| crystal | space group | case | method | remark | result | expt. |
|---|---|---|---|---|---|---|
| BaAl2ZrO6 | R32 | - | LDA | - | electron band mass 1.69 m₀ | - |
| D019 Fe3Ga | P63/mmc | -3% biaxial strain in the (0001) plane | GGA-PBEsol | - | magnetization M 1.5 μB per atom | - |
| YPdAl5 | P4/mmm | - | r²SCAN | - | elastic modulus C33 201.5 GPa; elastic modulus C44 61.67 GPa; Poisson's ratio νH in the Hill approximation 0.215; polycrystalline longitudinal sound velocity 6.587 km/s; transverse sound velocity vt of the polycrystalline aggregate 3.967 km/s; Debye characteristic temperature from elastic data 496.5 K | - |
| Si5 Sn1 | Fmm2, orthorhombic | - | MACE-MPA-0 (machine-learned potential) | - | modulus of rigidity (Hill average) 23.50 GPa; Hill-averaged Young's modulus 62.94 GPa; Poisson's ratio νH in the Hill approximation 0.339; Vickers hardness (empirical model) 3.549 GPa; polycrystalline longitudinal sound velocity 5.673 km/s; transverse sound velocity vt of the polycrystalline aggregate 2.800 km/s | - |
| As4 O7 S1 | P-1, triclinic | - | r2SCAN+D3(BJ) | - | enthalpy of formation -1.1 eV/atom | - |
| Mn4 N1 | Pm-3m, cubic | +1.6% uniaxial strain along [111], other dimensions held | GGA-PBEsol | doubtful | N(E) within ~0.2 eV of EF 0.986 states/eV per atom; spin polarisation of the electronic states near the Fermi level 58.55 %; maximum local spin moment 3.119 Bohr magnetons; energy difference ΔE with respect to the unstrained lattice 3.407 meV per atom; longitudinal stress in uniaxial tension (+) or compression (−) 6.636 GPa | unstrained Mn4 N1 (Pm-3m): ordered moment = 3.8 μB (for Mn, 1a site) |
| Cd1 Pb4 S1 Se4 | I4/m, tetragonal | - | PET-MAD-S 1.6 (machine-learned potential) | - | modulus of rigidity (Hill average) 22.20 GPa; Hill-averaged Young's modulus 57.87 GPa; elastic modulus C11 91.87 GPa; elastic modulus C12 43.13 GPa; elastic modulus C13 16.18 GPa; elastic modulus C33 107.7 GPa | - |
| Ag4 S6 Se1 Te1 Tl4 | P1, triclinic | - | PET-MAD-S 1.6 (machine-learned potential) | - | cell volume per atom 27 Å^3/atom | - |
| Cd1 Pb4 Se2 Te3 | C2/m, monoclinic | at 1.5 GPa | HSEsol | - | theoretical lowest direct bandgap 1.188 eV | - |
| C2 N1 Ti3 | Immm, orthorhombic | at 3 GPa | r²SCAN | - | N(E) within ~0.2 eV of EF 0.245 states/eV per atom | - |
| HfTaVN3 | P3m1 | on the lattice of HfTaNbN3 | LDA | - | theoretical E_gap 0.0 eV | - |
| Ag1 Cu2 | Cmcm, orthorhombic | - | HSE | - | N(E) within ~0.2 eV of EF 0.239 states/eV per atom | - |
| Ge3 Rb2 Te5 | C2/m, monoclinic | - | PET-MAD-S 1.6 (machine-learned potential) | - | bulk modulus 18 GPa | - |
| C3H9ISn | P21/m | - | HSE06+D3(BJ) | without LO-TO splitting | ω_max(Γ) 3182 cm⁻¹ | - |
| KCdFBrCl | P1 | - | r²SCAN | doubtful | mh* (harmonic average over directions) 3.729 m₀ | - |
| cinnabar (HgS) | - | at 1.5 GPa | PET-OMAD-S+D3(BJ) (machine-learned potential) | - | cell volume per atom 21 Å^3/atom | HgS (P3221) at ambient pressure: volume = 23.55 Å³/atom (diffraction) |